Simulation summary

Measurements on CuAlCl4 (Pna21) find a volume of 25.06 Å³/atom (293 K, diffraction). According to r²SCAN, CuAlCl4 [P-42c] has a volume of 25 Å³/atom.

At the r2SCAN+rVV10 level, Zn(AsF6)2 [P-1] shows a volume of 12 Å³/atom.

At the r²SCAN level, Ca2HfO4 [Pbam] shows a volume of 13 Å³/atom.

At the r²SCAN level, PdHfF6 [Fm-3m] shows a volume of 18 Å³/atom.

According to r²SCAN, GdS2 [P2_1/c] has a volume of 21 Å³/atom.

As measured, Li3N (P6/mmm) has a volume of 11.36 Å³/atom (diffraction). At the r²SCAN level, Li3N [P6/mmm] shows a volume of 11 Å³/atom.

In the lab, Ga7Te10 (R32) shows a volume of 31.10 Å³/atom (diffraction). According to r2SCAN+rVV10, Ga7Te10 [R32] has a volume of 31 Å³/atom.

Measurements on ZrP2O7 (Pbca) find a volume of 14.01 Å³/atom (diffraction). At the r²SCAN level, ZrP2O7 [Pnnm] shows a volume of 16 Å³/atom.